Calculated properties

Task: estimate the WC result for alpha-CsSnI<sub>3</sub> (uniaxial strain ∥ [111]: -1.2%).
Answer: elastic strain energy 0.251 meV/atom and σ (uniaxial, tension positive) -0.139 GPa

Task: estimate the PBEsol+D3 result for ordered Ga<sub>0.75</sub>Al<sub>0.25</sub>P [P-4m2].
Answer: ΔH<sub>f</sub> -0.4 eV atom⁻¹

In experiments on NbAs (I41md), the bulk modulus is 180 GPa (tetragonal, high-pressure XRD).
Task: estimate the PET-OMat-S (machine-learned potential) result for NbAs [I4<sub>1</sub>md].
Answer: bulk modulus K 161 GPa

Q: What does AM05 give for ordered Mg<sub>0.75</sub>Zn<sub>0.25</sub>O [Cmmm]?
A: The mean atomic volume is 10 A^3/atom.

Measurements on unstrained GeO2 (P42/mnm) find a volume of 9.26 Å³/atom (diffraction).
Task: estimate the PET-MAD-S 1.6 (machine-learned potential) result for argutite (GeO<sub>2</sub>) (uniaxial strain ∥ [100]: +0.8%).
Answer: mean atomic volume 9 A^3/atom

Task: estimate the LDA result for CoNiSi<sub>2</sub> [Pmn2<sub>1</sub>] ((100) in-plane biaxial strain of +1%).
Answer: electronic DOS in a window of about ±0.2 eV centered on the Fermi energy 0.370 states/eV per atom

Q: What does PET-OMat-S+D3(BJ) (machine-learned potential) give for W<sub>2</sub>Mo<sub>2</sub>S<sub>3</sub>Se<sub>5</sub> [P3m1] ((0001) in-plane biaxial strain of -1.5%)?
A: The mean atomic volume is 19 A^3/atom.

Q: What does r2SCAN give for ZrNb<sub>4</sub>N<sub>5</sub> [I4/mmm]?
A: The electronic DOS in a window of about ±0.2 eV centered on the Fermi energy is 0.374 states/eV per atom.

Task: estimate the rVV10 result for a sheet of HfTaSe2Te2 (remark: doubtful).
Answer: WF 4.5 eV

Task: estimate the PBEsol result for HfO2 [Pca21] (+1.6% uniaxial strain along [100]).
Answer: distance from O to its farthest first-shell neighbor 2.257 angstrom and average lateral strain -0.392 %

Task: estimate the PBE+D3(BJ) result for MgCdZnO<sub>3</sub> [P3m1] ((11-20) in-plane biaxial strain of +2%, no out-of-plane cell relaxation).
Answer: electron effective mass m* 0.19 m₀

Q: What does PBEsol+D3(BJ) give for LiHS [Pmc21] (remark: doubtful: it includes the strain energy of another functional's geometry)?
A: The energy relative to the Pcca phase is -0.030 meV/atom.

Task: estimate the vdW-DF-cx result for NbS<sub>2</sub> [P-3m1] (lattice parameters set to PtS<sub>2</sub> values).
Answer: C13 100.8 GPa, C33 188.4 GPa and C44 85.60 GPa

Task: estimate the PBEsol result for Ba2TaRuO6 [P4/mmm] (-2% uniaxial strain along [100]).
Answer: electronic DOS in a window of about ±0.2 eV centered on the Fermi energy 0.383 states/eV per atom, electron spin polarization in an energy window around E<sub>F</sub> -8.01 % and maximum local spin moment 0.255 Bohr magnetons

Q: What does r2SCAN give for CdHgZn<sub>2</sub>S<sub>4</sub> [Cm] (at 1.5 GPa)?
A: The mean atomic volume is 22 A^3/atom.

Task: estimate the SevenNet-l3i5 (machine-learned potential) result for TiMoCo6 [P-6m2].
Answer: bulk modulus K 212 GPa

Q: What does LDA give for TiTaSiGe [Cm] (+5.4% shear deformation between [001] and [010])?
A: The electronic DOS in a window of about ±0.2 eV centered on the Fermi energy is 0.507 states/eV per atom and the mean magnitude of the group velocity on the Fermi surface is 4.298 10⁵ m/s.

Task: estimate the PBE result for TaW4 [C2/m] (+2.4% biaxial strain in the (001) plane).
Answer: mean atomic volume 17 A^3/atom

Q: What does PBE give for Fe<sub>2</sub>Pd<sub>3</sub>Ag<sub>3</sub> [P4mm] (remark: doubtful)?
A: The electronic DOS in a window of about ±0.2 eV centered on the Fermi energy is 1.224 states/eV per atom.

Q: What does LDA give for a sheet of PdTa2Te5?
A: The WF is 4.8 eV.

Q: What does SevenNet-0 (machine-learned potential) give for Na<sub>3</sub>Cl<sub>2</sub>Br [I4/mmm] ((110) in-plane biaxial strain of +1%)?
A: The lowest zone-center optical phonon frequency (negative if imaginary) is 56.74 cm-1.

Task: estimate the GFN1-xTB (tight binding) result for InGa<sub>5</sub>As<sub>5</sub>Sb [P3m1].
Answer: lowest zone-center optical phonon frequency (negative if imaginary) 23.46 cm-1

Task: estimate the r²SCAN+rVV10 result for VS<sub>2</sub> [P-3m1] (remark: doubtful: it includes the strain energy of another functional's geometry).
Answer: ΔH<sub>f</sub> -1.1 eV atom⁻¹

Task: estimate the rigid-ion Morse (force field) result for Al2O3 [R3m] (-1% biaxial strain in the (0001) plane).
Answer: lowest zone-center optical phonon frequency (negative if imaginary) 175.6 cm-1

Q: What does PBE0@PBE give for an isolated sheet of ordered WSe<sub>1.5</sub>Te<sub>0.5</sub> (uniaxial ΔL/L<sub>0</sub> = +2.25% along the in-plane direction orthogonal to a shortest lattice vector) (remark: doubtful)?
A: The E<sub>vac</sub> − E<sub>CBM</sub> is 3.3 eV.

Q: What does PBE give for half-Heusler TaFeSb (+3% strain along [110], no Poisson relaxation)?
A: The average distance from each atom to its closest neighbor is 2.578 angstrom, the shortest Ta–neighbor distance in the first coordination shell is 2.572 angstrom and the distance from Ta to its farthest first-shell neighbor is 2.635 angstrom.

Task: estimate the HSE06 result for Sc<sub>2</sub>AlGaO<sub>6</sub> [R3] ((0001) in-plane biaxial strain of +2.4%).
Answer: computed smallest valence-to-conduction band gap at the same k-point 5.985 eV

Experimentally, TiH2 (Fm-3m) at ambient pressure has a volume of 7.42 Å³/atom (diffraction).
Task: estimate the PBE result for delta-TiH<sub>2</sub> [Fm-3m] (at 1.5 GPa).
Answer: mean atomic volume 7 A^3/atom

Q: What does PBE give for ordered AlP<sub>0.5</sub>As<sub>0.5</sub> [R3m]?
A: The electron effective mass m* is 0.33 m₀.

Q: What does LDA give for SrCaZr<sub>2</sub>O<sub>6</sub> [Imm2] (at 5 GPa)?
A: The lattice parameter a is 5.663 angstrom, the lattice constant b is 7.905 angstrom, the lattice constant c is 5.661 angstrom, the calculated density is 5.323 g/cm3, the average distance from each atom to its closest neighbor is 2.111 angstrom and the shortest O–neighbor distance in the first coordination shell is 2.051 angstrom.

Q: What does r2SCAN give for LaAg [Pm-3m] (lattice parameters set to ScAg values)?
A: The computed energy band gap is 0.0 eV.

Q: What does PBE give for ordered Sn<sub>0.5</sub>Ge<sub>0.5</sub>O<sub>2</sub> [Cmmm] (uniaxial strain ∥ [010]: +2.4%)?
A: The computed energy band gap is 0.5 eV.